DFT results

Task: estimate the r2SCAN result for rhombohedral GaInSc<sub>2</sub>N<sub>4</sub> [R3m, No. 160].
Answer: low-frequency dielectric constant 45.6

Task: estimate the AM05 result for cubic InScYMg [F-43m, No. 216].
Answer: average DOS within approximately ±0.2 eV of the Fermi level 0.779 states/eV per atom and mean carrier speed at the Fermi energy 2.594 10⁵ m/s

Task: estimate the r2SCAN result for orthorhombic MoWTa<sub>2</sub>C<sub>4</sub> [Amm2, No. 38].
Answer: formation energy from the elements -0.26 eV atom⁻¹

Q: What does RS-DDH give for monoclinic HfK<sub>2</sub>Cl<sub>2</sub>I<sub>4</sub> [C2/m, No. 12] ([001] axis strained uniaxially by -1.2%)?
A: The calculated direct band gap is 4.007 eV.

Q: What does vdW-DF3-opt1 give for trigonal PbCdSeTe [P3m1, No. 156] (pressure: 1.5 GPa) (remark: doubtful: the gap is so narrow that the bands may be crossed or inverted)?
A: The calculated bandgap is 0.02 eV.

Q: What does Stillinger-Weber (force field) give for wurtzite zinc(II) sulfide ([11-20] axis strained uniaxially by -2.4%)?
A: The E<sub>strained</sub> − E<sub>unstrained</sub> is 2.914 meV per atom and the σ<sub>uniaxial</sub> (tensile > 0) is -2.246 GPa.

Q: What does HSE06 give for tetragonal CdZnMg<sub>2</sub>S<sub>4</sub> [I-4, No. 82]?
A: The calculated bandgap is 3.54 eV.

Q: What does PBEsol give for orthorhombic AlZr<sub>5</sub> [Cmmm, No. 65]?
A: The cell volume per atom is 21.0 Å3/atom.

Q: What does HISS give for Au2AgAl [P4/mmm] (remark: doubtful)?
A: The mean carrier speed at the Fermi energy is 12.11 10⁵ m/s.

Task: estimate the r2SCAN result for Na2H2ClF3 [Pm] (+4.5% biaxial strain in the (001) plane).
Answer: E<sub>strained</sub> − E<sub>unstrained</sub> 6.759 meV per atom and average of the two in-plane principal stresses (tension taken as positive) 1.603 GPa

Task: estimate the r2SCAN result for tetragonal IrCrTa<sub>2</sub> [P4/mmm, No. 123] (pressure: 4 GPa).
Answer: minimum optical phonon frequency ω<sub>min</sub> at the Γ point (imaginary modes negative) 112.8 cm^-1

Q: What does optPBE-vdW give for cubic MgCo [Pm-3m, No. 221] (remark: without LO-TO splitting)?
A: The highest phonon wavenumber at q = 0 (without LO–TO splitting) is 290 cm^-1.

Task: estimate the HSE06 result for tetragonal W<sub>3</sub>Nb<sub>2</sub>Mo [P4/mmm, No. 123].
Answer: average DOS within approximately ±0.2 eV of the Fermi level 0.372 states/eV per atom, Hill shear modulus 116.7 GPa, isotropic Young's modulus in the Voigt–Reuss–Hill (VRH) scheme 306.6 GPa, c<sub>11</sub> 481.2 GPa, c<sub>12</sub> 168.8 GPa and c<sub>13</sub> 170.5 GPa

Task: estimate the PBEsol result for cubic AlMo<sub>6</sub>Ge [Pm-3, No. 200].
Answer: longitudinal wave velocity of the polycrystalline aggregate 6.696 km/s, polycrystalline transverse sound velocity 3.728 km/s and θ<sub>D</sub> from elastic constants 503.1 K

Q: What does SCAN+rVV10 give for tetragonal Ga<sub>2</sub>Sr<sub>3</sub>O<sub>6</sub> [I4/mmm, No. 139]?
A: The cell volume per atom is 13.5 Å3/atom.

Q: What does LDA give for orthorhombic Al<sub>3</sub>GaInSb<sub>5</sub> [Imm2, No. 44]?
A: The direction-averaged hole mass m<sub>h</sub> (harmonic mean) is 0.121 m_e.

Q: What does r2SCAN give for hexagonal NbS (niobium(II) sulfide) [P-6m2, No. 187]?
A: The cell volume per atom is 15.6 Å3/atom.
As measured, it has a volume of 15.55 Å³/atom (diffraction).

Q: What does sX-LDA give for MgC2 [P42/mnm] (-0.8% biaxial strain in the (110) plane)?
A: The calculated direct band gap is 3.473 eV.

Q: What does HSE06 give for hexagonal AlTaHfC [P-6m2, No. 187]?
A: The calculated bandgap is 0.00 eV.

Task: estimate the PBEsol result for tetragonal GaInRbCsO<sub>4</sub> [I-4, No. 82].
Answer: c<sub>33</sub> 52.65 GPa, c<sub>44</sub> 23.74 GPa, maximum zone-centre vibrational frequency of the computational cell 707.9 cm^-1, ΔE<sub>mix</sub> vs. I-4 CsRbGa<sub>2</sub>O<sub>4</sub> and I-4 CsRbIn<sub>2</sub>O<sub>4</sub> 5.167 meV per atom, ν<sub>H</sub> 0.346 and longitudinal wave velocity of the polycrystalline aggregate 3.943 km/s

Q: What does r2SCAN give for trigonal AlIn<sub>2</sub>NAs<sub>2</sub> [P3m1, No. 156]?
A: The minimum optical phonon frequency ω<sub>min</sub> at the Γ point (imaginary modes negative) is 51.56 cm^-1.

Task: estimate the HSEsol+SOC result for hexagonal AlYAg [P6<sub>3</sub>/mmc, No. 194].
Answer: calculated bandgap 0.00 eV

Q: What does PBE0 give for Ca4N2HCl [R-3m]?
A: The minimum optical phonon frequency ω<sub>min</sub> at the Γ point (imaginary modes negative) is 64.87 cm^-1.

Task: estimate the SG4 result for monoclinic Sn<sub>2</sub>Zn<sub>2</sub>P<sub>3</sub>Sb [C2, No. 5].
Answer: formation energy from the elements -0.08 eV atom⁻¹